CdIr2Se4 [#227] was studied in hybrid DFT (HSE06), where its calculated band gap equals 1.63 eV. Within DFT-PBEsol, SrCu [#194] is found to have a calculated band gap of 0.00 eV. Experiment gives BaCu2S2 (phase not stated) a band gap of 2.3 eV. BaCu2S2 [#12] was studied in hybrid DFT (HSE06), where its calculated band gap equals 1.81 eV. HgHf3Te2 [#123] was studied in r2SCAN+rVV10, where its calculated band gap equals 0.00 eV. RaPd3 [R-3m] was studied in DFT (r2SCAN), where its calculated band gap equals 0.00 eV. Measurements on MgSc2S4 (Fd-3m) find a band gap of 3.0 eV (powder, 300 K, optical). spinel magnesium scandium sulfide was studied in hybrid DFT (HSE06), where its calculated band gap equals 2.63 eV. Within DFT-PBE, BaScSi [#129] is found to have a calculated band gap of 0.00 eV. PrAlH6 [#166] was studied in hybrid DFT (HSE06) (remark: 4f levels left out), where its calculated band gap equals 3.12 eV.